First-principles data

formula	space group	case	method	result	experimental value
trigonal CdZnSSe	P3m1	at 4 GPa	Stillinger-Weber (force field)	frequency of the lowest Γ-point optical mode (negative values denote imaginary frequencies) 95.12 1/cm	-
monoclinic In3Ga4AlAs8	Pm	biaxially strained by +2% in the (001) plane	PBE0	calculated band-gap energy 1.11 eV	-
hexagonal SrZrRu6Si4	P6/mmm	at 8 GPa	PBEsol	cell volume per atom 15.1 Å³/atom	-
orthorhombic zinc manganite	Imma	biaxially strained by -1% in the (001) plane	PBE	length of lattice vector a 5.807 angstrom; b lattice parameter 5.913 angstrom; c-axis length 8.814 angstrom; mass per unit volume 5.251 g/cm^3; mean NN distance 1.956 angstrom; shortest O–neighbor distance in the first coordination shell 1.919 angstrom	unstrained ZnMn2O4 (hetaerolite, I41/amd): density 5.18 g/cm³
HfTa2MoC4	R3m	-3% uniaxial strain along [1-100]	r2SCAN	cell volume per atom 11.0 Å³/atom	-
hexagonal zinc telluride	P6_3mc	-1% strain applied along the [0001] axis	PBEsol	cell volume per atom 27.8 Å³/atom	unstrained ZnTe (P63mc): volume 27.59 Å³/atom (diffraction)
rhombohedral CuAlTi2O6	R3	-2% strain applied along the [1-100] axis	MACE-MPA-0+D3(BJ) (machine-learned potential)	frequency of the lowest Γ-point optical mode (negative values denote imaginary frequencies) 83.74 1/cm	-
TlPb3	Fm-3m	-	PBEsol	density of states N(E) averaged over approximately EF ± 0.2 eV 0.608 states/eV per atom	-